DFT (LDA) run on tetragonal ZnHg2MgTe4 [I-4] finished: effective mass of electrons = 0.04 m_e
DFT (LDA) run on monoclinic KSbS2(001) surface [C2/c], 5.8 Å slab finished: EA = 3.94 eV
DFT-PBEsol run on rhombohedral Fe6LiSi3Ge [R3m] finished: density of states within about 0.4 eV of the Fermi energy = 0.716 states/eV per atom, degree of spin polarisation around EF = -59.61 %, maximum site-projected spin moment = 1.546 Bohr magnetons, mixing enthalpy with respect to R-3m LiFe6Ge4 and R-3m LiFe6Si4 = -0.568 meV per atom
DFT-PBEsol run on monoclinic Sn7S2Se5 [C2/m] finished: E_form = -0.44 eV atom⁻¹
DFT-PBEsol run on hexagonal V3NbTa2N6 [P-6] finished: theoretical density = 9.269 g/cm3, mean nearest-neighbour (NN) spacing = 1.973 Å, lattice parameter along the a axis = 5.042 Å, c = 5.628 Å, average distance from Ta to its 6 nearest neighbors = 2.131 Å, average distance from Nb to its 6 nearest neighbors = 2.120 Å
HSE06@PBE run on AgInS2 [Pna21], (010) surface, 16.3 Å film finished: theoretical min. direct gap = 1.926 eV; vs experiment: bulk AgInS2 (Pna21): band gap = 1.98 eV (300 K, polarized electroreflectance)
DFT-PBEsol run on monoclinic GaIn3Zn2Te8 [C2] finished: effective mass of electrons = 0.10 m_e
RPBE run on L21 Co2MnSi, Fe_Co, 12.5% Fe-doped finished: density of states within about 0.4 eV of the Fermi energy = 0.406 states/eV per atom, degree of spin polarisation around EF = 76.40 %, net magnetic moment of the simulation cell (spin only) = 19 Bohr magnetons, maximum site-projected spin moment = 2.768 Bohr magnetons
DFT-r2SCAN run on tetragonal CuLaSbO(100) surface [P4/nmm], 6.1 Å slab (remark: doubtful: it includes the strain energy of another functional's geometry) finished: E_surf = 0.72 J/m2
PBE+D3 run on tetragonal Al2GaSbAs2(100) surface [I-4m2], 8.4 Å slab finished: EA = 4.04 eV
DFT-HSE06 run on rhombohedral ScAlO3 (scandium aluminate) [R3c], neutral Al_Sc, 40-atom host supercell finished: theoretical largest spacing between adjacent energy levels near the Fermi level = 6.656 eV, theoretical electronic gap between occupied and empty levels = 6.656 eV
DFT-PBEsol run on SrTiO3 [R3m] finished: lattice parameter along the a axis = 5.507 Å, c = 6.753 Å
PET-OMAD-S (machine-learned potential) run on InGaS3 [Cm], (010) surface, 5.7 Å film finished: E_surf = 0.25 J/m2
WC run on MoNb, (100) thin film, approximately 8 Å thick finished: density of states within about 0.2 eV of the Fermi energy = 1.137 states/eV per atom
PET-MAD-S 1.6 (machine-learned potential) run on monoclinic RhSi (rhodium silicide) [P2_1/c], (001) slab, 10.2 Å slab finished: E_surf = 1.60 J/m2
DFT (LDA) run on tetragonal FeMnTe2 [P-4m2], freestanding sheet, 2-layer-thick film finished: cleavage energy = 0.36 J/m2
PET-OMat-S (machine-learned potential) run on AlB2-type lutetium disilicide finished: average volume per atom = 18.2 Å³ per atom; vs experiment: volume = 16.44 Å³/atom (diffraction)
DFT-PBE run on Ag (elemental silver), (111) slab, 11.7 Å slab (remark: doubtful: it includes the strain energy of another functional's geometry) finished: E_surf = 0.69 J/m2; vs experiment: Ag (Fm-3m): mean surface energy = 1.14 J/m² (crystal-vapour)
DFT-PBEsol run on rhombohedral ordered Si0.5Ge0.25Sn0.25 [R3m], neutral Ge_Sn, 28-atom host supercell finished: mean radial shift ⟨Δr⟩ of the defect's first neighbours (negative if inward) = -0.134 Å, maximum host-atom displacement Δr_max = 0.135 Å
r²SCAN+D3(BJ) run on trigonal MgGeN2 (magnesium germanium nitride) [P3m1] finished: effective mass of electrons = 0.17 m_e
PET-OMAD-S (machine-learned potential) run on trigonal ordered Hf0.5Zr0.5N [P3m1] finished: E_form = -1.96 eV atom⁻¹
PET-OMAD-S (machine-learned potential) run on orthorhombic Zn4Hg2Cd2P4Br3Cl [Fmm2] finished: E_form = -0.39 eV atom⁻¹
DFT-PBE run on trigonal W2Ta(10-10) surface [P-3m1], 7.9 Å slab finished: density of states within about 0.2 eV of the Fermi energy = 0.989 states/eV per atom
DFT-PBE run on hexagonal Hf5Sb4 [P6_3/mcm], Ta_Hf (14-fold site), substituted fraction x = 1/20 finished: energy of substitution = 1.14 eV
DFT-HSE06 run on anatase (titania), (110) slab, 6.6 Å slab finished: theoretical min. direct gap = 3.730 eV; vs experiment: bulk TiO2 (anatase, I41/amd): smallest direct gap = 3.5 eV
DFT (LDA) run on MnZnSe2 [P-3m1] (remark: doubtful: it includes the strain energy of another functional's geometry) finished: E_form = -0.35 eV atom⁻¹
PET-MAD-S 1.6 (machine-learned potential) run on orthorhombic TaHfSi(010) surface [Amm2], 7.1 Å slab finished: E_surf = 2.20 J/m2
DFT-PBE run on rhombohedral CuAlTe2 (copper aluminum telluride) [R-3m], (11-20) slab, 4.0 Å slab finished: IP = 5.29 eV
DFT-r2SCAN run on trigonal RuTiZrSr3O9 [P3m1] finished: average volume per atom = 12.7 Å³ per atom
WC run on Hf2TaNbWC5 [Cm] (remark: doubtful: it includes the strain energy of another functional's geometry) finished: E_form = -0.68 eV atom⁻¹
DFT-PBEsol run on monoclinic NaV3O8 (sodium trivanadate) [P2_1/m], neutral Vac_O (site 6 of 8), 48-atom host supercell finished: theoretical largest spacing between adjacent energy levels near the Fermi level = 1.647 eV, theoretical electronic gap between occupied and empty levels = 0.000 eV
DFT-PBEsol run on Al6AsP2Sb3 [Cm], (010) surface, 6.2 Å film finished: E_surf = 0.72 J/m2